With MN12-SX, we obtain for zinc aluminate spinel (shear strain of +1.5% between the [001] and [110] directions) a calculated direct band gap of 5.915 eV.
With r2SCAN, we obtain for Cd3Sn2SSe4 in R3m, no. 160 (at the lattice parameters of Cd3Zn2SSe4) a calculated direct band gap of 0.699 eV.
Calculations on the sodium lithium yttrium phosphide NaLi2YP2 in P-3m1, no. 164 with HSE06 yield a calculated direct band gap of 2.088 eV and a hole effective mass mh* harmonically averaged over directions of 0.314 mₑ.
Calculations on Rb5AgO2S in P4/mmm, no. 123 with GW (G0W0@PBE) yield a calculated direct band gap of 2.727 eV.
With TASK, we obtain for C2H7NS in Cc, no. 9 (at 3 GPa) a calculated direct band gap of 5.544 eV.
With rSCAN, we obtain for SnGeS3 in P21/c, no. 14 a calculated direct band gap of 1.874 eV. As measured, SnGeS3 (P21/c) has a band gap of 2.23 eV.
With M06-SX, we obtain for Ca3ScNSb2 in Immm a calculated direct band gap of 0.928 eV.
With RS-DDH, we obtain for CH4N2Te in P4/nmm, no. 129 a calculated direct band gap of 4.677 eV.
Calculations on Ba2AgSbO6 in I4/m (-2.4% uniaxial strain along [001]) with SCAN0 yield a calculated direct band gap of 3.038 eV.
With B1WC, we obtain for Cs3Ag2Cl3IBr in I-4m2, no. 119 a calculated direct band gap of 3.665 eV.
Calculations on the potassium scandium indium bromide KScIn2Br6 in R3, no. 146 (at 1.5 GPa) with HSE06 yield a calculated direct band gap of 3.492 eV.
Calculations on the magnesium copper aluminum sulfide Mg2CuAlS4 in I-42m, no. 121 with PBEsol yield a calculated direct band gap of 2.043 eV.